Computed values

TaRh3 (space group P6_3/mmc) / SOGGA / V/N: 14.1 Å³/atom; vs experiment: TaRh3 (Pm-3m): volume 14.38 Å³/atom (diffraction)
InAl4P5 (space group R3m), at p = 1.5 GPa / PBEsol+D3 / V/N: 21.0 Å³/atom
KLuSe2 (space group P-3m1) / r2SCAN+D3(BJ)-ATM+SOC / V/N: 27.7 Å³/atom
WMoSn (space group I4/mmm) / HSE12s / V/N: 18.4 Å³/atom
Sc2InAlN4 (space group Cmmm) / PET-OMAD-S+D3(BJ) (machine-learned potential) / V/N: 10.6 Å³/atom
CsAlH4 (cesium tetrahydroaluminate) (space group F-43m) / r2SCAN+D3(BJ) / V/N: 20.5 Å³/atom
LuAlO3 (lutetium orthoaluminate) (space group P2_1/m) / MACE-MPA-0 (machine-learned potential) / V/N: 13.0 Å³/atom
AlBiSe3 (space group C2/m) / rVV10 / V/N: 29.6 Å³/atom
RuCu2Al (space group Pmmm) / PBEsol / V/N: 12.4 Å³/atom
HfRh3 (space group R-3m) / PBEsol / V/N: 14.8 Å³/atom; vs experiment: HfRh3 (Pm-3m): volume 14.96 Å³/atom (diffraction)
Al5Sb3Se3 (space group Pmm2) / PET-MAD-S 1.6 (machine-learned potential) / V/N: 28.4 Å³/atom
InGa2P3 (space group Cc) / PET-OMAD-S (machine-learned potential) / V/N: 21.7 Å³/atom